Computed values

| Crystal | Space group | Case | lab value | Theory | Remark | Result |
|---|---|---|---|---|---|---|
| USSe | Pnma, #62 | +1% uniaxial strain along [100] | unstrained USSe (Pnma): saturation moment per atom = 0.5 μB (magnetisation) | HSE06 | - | magnetic moment 0.7 Bohr magnetons per atom |
| Y2Pt4ZnGa3 | P-4m2, #115 | -3.6% uniaxial strain along [110] | - | mBEEF | - | atomic volume 18 Å^3/atom |
| W2CoAl3 | R-3m | -3% biaxial strain in the (0001) plane | - | PBEsol | - | electronic density of states near the Fermi level (within about 0.2 eV) 0.303 states/eV per atom; strain energy E_s 35.84 meV/atom; average of the two in-plane principal stresses (tension taken as positive) -14.86 GPa |
| V6CoPd | Pm-3 | - | - | SCAN | - | calculated band-gap energy 0.0 eV |
| MnNi2 | P21/m, #11 | -1.5% uniaxial strain along [100] | - | PBEsol | - | magnetic moment 0.0 Bohr magnetons per atom |
| RbCsSc2S4 | P-6m2 | - | - | PET-MAD-S 1.6+D3(BJ) (machine-learned potential) | - | elastic stiffness constant C44 30.47 GPa; Poisson's ratio ν_H in the Hill approximation 0.241; polycrystalline longitudinal elastic wave velocity v_l 5.116 km s⁻¹; aggregate shear-wave velocity V_S 2.987 km s⁻¹; Debye temperature (elastic) 338.9 K |
| CClF3 | Cmc21 | at 3 GPa | - | HSE06+D3 | doubtful | electron effective mass m* 1.97 m₀ |
| tetradymite-type Sb2SeTe2 | R-3m, #166 | -1% biaxial strain in the (11-20) plane | unstrained Sb2SeTe2 (R-3m): volume = 30.32 Å³/atom (302 K, diffraction) | vdW-DF-cx | - | atomic volume 31 Å^3/atom |